DFT results

crystal; symmetry; case; functional; remark; result; measured
Pb2CdS3; Immm; +3% biaxial strain in the (001) plane; r²SCAN; -; "lowest zone-center optical phonon frequency (negative if imaginary) -80.44 1/cm; mean high-frequency relative permittivity 11.33; n_avg (long-wavelength limit, mean over directions) 3.365"; -
C54-titanium disilicide; -; +1% (010) biaxial strain; r²SCAN; -; bulk resistivity at room temperature 12.0 uOhm cm; unstrained TiSi2 (Fddd): resistivity = 18 μΩ cm (298 K)
potassium magnesium antimonide KMg4Sb3; #166; -; DFT-LDA; -; lowest zone-center optical phonon frequency (negative if imaginary) 50.85 1/cm; -
TaHf2W3 intermetallic; #123; -; r²SCAN; -; "calculated density 16.92 g/cm³; mean nearest-neighbor separation 2.825 Å; a 3.269 Å; lattice constant c 10.01 Å; mean distance d_avg of the 8 nearest atoms from the Hf site 2.883 Å"; -
CNNb2Zr2; #10; -; r2SCAN+D3(BJ); -; "density of states within about 0.2 eV of the Fermi energy 0.395 states/eV per atom; shear modulus (VRH average) 95.44 GPa; E_Hill 246.3 GPa; Voigt-Reuss-Hill Poisson ratio ν_VRH 0.290; aggregate compressional wave velocity V_P 6.660 km/s; aggregate shear-wave velocity V_S 3.619 km/s"; -
zinc-blende Sn0.5Ge0.5; -; -; GGA-PBEsol; -; density of states within about 0.2 eV of the Fermi energy 0.046 states/eV per atom; -
L12-ordered CoPt3; -; -; HSE; -; magnetic moment 0.81 μB/atom; saturation moment per atom = 0.7 μB
CrCuTe4; P2/m; +3% biaxial strain in the (100) plane, other dimensions held; r2SCAN+rVV10; -; "density of states within about 0.2 eV of the Fermi energy 0.293 states/eV per atom; spin polarization around the Fermi energy -13.01 %; largest local magnetic moment (spin contribution) 3.237 Bohr magnetons; E_strain 14.42 meV/atom; half-trace of the in-plane stress tensor (compression negative) 2.802 GPa"; -
BeTe (beryllium telluride); #166; -; rVV10; -; average volume per atom 23.8 A^3/atom; -
Sc2Se3 (scandium sesquiselenide); #12; -; r2SCAN+D3(BJ); doubtful; conduction-band effective mass 0.67 m_0; -
barium lutetium oxide Ba2Lu2O5; #123; 12 GPa; r²SCAN; without LO-TO splitting; highest phonon wavenumber at q = 0 (without LO–TO splitting) 810 1/cm; -
ordered CaHg0.5Zn0.5Se2; #160; -; PET-MAD-S 1.6 (machine-learned potential); -; formation energy from the elements -1.22 eV atom⁻¹; -
ordered Cd0.25Zn0.75O; #166; -; DFT-LDA; doubtful; directionally averaged hole effective mass (harmonic mean) 0.757 m_0; -
ordered GeSe0.75Te0.25; #65; -; SevenNet-l3i5 (machine-learned potential); -; "shear modulus (VRH average) 33.25 GPa; E_Hill 82.55 GPa; Voigt-Reuss-Hill Poisson ratio ν_VRH 0.241; aggregate compressional wave velocity V_P 4.143 km/s; aggregate shear-wave velocity V_S 2.419 km/s; elastic Debye temperature θ_D 277.2 K"; -
NbTaAl intermetallic; #74; in the NbWAl lattice; HSE; -; computed electronic band gap 0.00 eV; -
zirconium vanadium boride ZrVB4; #191; m/n superlattice, m = 1, n = 1; rMS-RPBEl; -; computed electronic band gap 0.00 eV; -